According to r2SCAN meta-GGA, KNaYScSe4 (P2/m) has a calculated density of 4.030 g/cc, a mean distance to the closest neighbouring atom of 2.881 Å, a unit cell dimension a of 7.059 Å, a lattice parameter b of 4.079 Å, a c lattice constant of 7.699 Å and an angle between the a and c axes of the conventional cell of 107.9 deg.
According to r²SCAN+D3(BJ), AuNCO (P21/m) has a calculated density of 6.572 g/cc, a mean distance to the closest neighbouring atom of 1.401 Å, a unit cell dimension a of 3.190 Å, a lattice parameter b of 5.981 Å, a c lattice constant of 6.354 Å and an angle between the a and c axes of the conventional cell of 94.96 deg.
According to r2SCAN meta-GGA, NiCu2Pt (P4/mmm) has a calculated density of 12.88 g/cc, a mean distance to the closest neighbouring atom of 2.576 Å, a unit cell dimension a of 3.643 Å, a c lattice constant of 3.699 Å and an avg. NN distance at the Pt site (12 neighbors) of 2.589 Å.
At the r²SCAN+D3(BJ) level, monoclinic GePbS6Se2Zr2 (Cm, monoclinic) shows a calculated density of 4.753 g/cc, a mean distance to the closest neighbouring atom of 2.387 Å, a unit cell dimension a of 14.25 Å, a lattice parameter b of 3.684 Å, a c lattice constant of 10.82 Å and an angle between the a and c axes of the conventional cell of 90.40 deg.
According to r2SCAN meta-GGA, tetragonal Mg2AuNi intermetallic (P4/mmm, tetragonal) has a calculated density of 8.083 g/cc, a mean distance to the closest neighbouring atom of 2.737 Å, a unit cell dimension a of 4.281 Å, a c lattice constant of 3.411 Å and an avg. NN distance at the Au site (14 neighbors) of 2.916 Å.
Experimentally, BaO8P2Zr (C2/m) has a = 8.563, b = 5.308, c = 7.896 Å (298 K, powder X-ray diffraction, on the paper's own axes). At the HSE06 hybrid DFT level, yavapaiite-type BaO8P2Zr shows a calculated density of 3.815 g/cc, a mean distance to the closest neighbouring atom of 1.679 Å, a unit cell dimension a of 8.658 Å, a lattice parameter b of 5.320 Å, a c lattice constant of 7.919 Å and an angle between the a and c axes of the conventional cell of 92.74 deg.
At the HSE06 hybrid DFT level, tetragonal rubidium silver chloride (RbAgCl2) (P4/nmm, tetragonal) shows a calculated density of 3.542 g/cc, a mean distance to the closest neighbouring atom of 2.756 Å, a unit cell dimension a of 5.035 Å, a c lattice constant of 9.773 Å and an avg. NN distance at the Ag site (5 neighbors) of 2.671 Å.
At the r2SCAN meta-GGA level, tetragonal Cl4I2Rb2Se (I4/m, tetragonal) shows a calculated density of 3.521 g/cc, a mean distance to the closest neighbouring atom of 2.754 Å, a unit cell dimension a of 7.653 Å, a c lattice constant of 10.40 Å and an avg. NN distance at the Se site (4 neighbors) of 2.427 Å.
According to r2SCAN meta-GGA, hexagonal Ti6HfAl intermetallic (P-6m2, hexagonal) has a calculated density of 5.775 g/cc, a mean distance to the closest neighbouring atom of 2.893 Å, a unit cell dimension a of 5.910 Å, a c lattice constant of 4.684 Å, an average distance between Al and its 12 nearest neighbours of 2.920 Å and an average distance between Hf and its 12 nearest neighbours of 2.931 Å.
At the r2SCAN meta-GGA level, tetragonal Ti3NbW2Al2 intermetallic (I4mm, tetragonal) shows a calculated density of 8.387 g/cc, a mean distance to the closest neighbouring atom of 2.747 Å, a unit cell dimension a of 4.621 Å, a c lattice constant of 12.21 Å, an average distance between Ti and its 14 nearest neighbours of 2.951 Å and an average distance between Nb and its 14 nearest neighbours of 2.954 Å.
According to r2SCAN meta-GGA, Cs2PtI2Br2 (Pmm2) has a calculated density of 4.424 g/cc, a mean distance to the closest neighbouring atom of 2.872 Å, a unit cell dimension a of 5.069 Å, a lattice parameter b of 8.058 Å, a c lattice constant of 8.036 Å and a mean distance between the I site and its first-shell neighbors of 2.605 Å.
According to HSE06 hybrid DFT, monoclinic lanthanum yttrium copper oxide (LaY2Cu3O6) (C2/m, monoclinic) has a calculated density of 5.151 g/cc, a mean distance to the closest neighbouring atom of 1.949 Å, a unit cell dimension a of 6.275 Å, a lattice parameter b of 10.87 Å, a c lattice constant of 6.076 Å and an angle between the a and c axes of the conventional cell of 110.1 deg.